First-principles data

| Crystal | Symmetry | Case | experimental value | Method | Remark | Result |
|---|---|---|---|---|---|---|
| Cu6ZnGe | P-6m2 | -1% uniaxial strain along [0001] | - | PBEsol | - | cell volume per atom 11.9 Å³ per atom |
| Al4NPAs2 | R3m | - | - | PET-OMat-S (machine-learned potential) | - | formation energy -0.47 eV per atom |
| WMo2N3 | P63/mmc | - | - | PBE | - | density of states within about 0.4 eV of the Fermi energy 0.469 states/eV per atom |
| Co3Pd2Ni3 | Pm | - | - | EAM (force field) | - | frequency of the lowest Γ-point optical mode (negative values denote imaginary frequencies) 72.70 1/cm |
| Cs2Cd3P2Se | P6/mmm | - | - | PBE | - | cell volume per atom 55.5 Å³ per atom |
| TiV3O8 | C2/m | +2.25% shear strain between [100] and [010] | - | PBEsol | - | density of states within about 0.4 eV of the Fermi energy 0.504 states/eV per atom; DOS spin polarization near EF 78.83 %; largest on-site spin moment 0.770 μ_B; strain energy Es 1.946 meV/atom; shear component of the stress tensor 2.814 GPa |
| CaZrIr6Si4 | P6/mmm | - | - | LDA | - | density of states within about 0.4 eV of the Fermi energy 0.362 states/eV per atom |
| grattarolaite (Fe3PO7) | - | - | volume = 11.54 Å³/atom (diffraction) | MACE-MPA-0 (machine-learned potential) | not the ground state | cell volume per atom 12.3 Å³ per atom |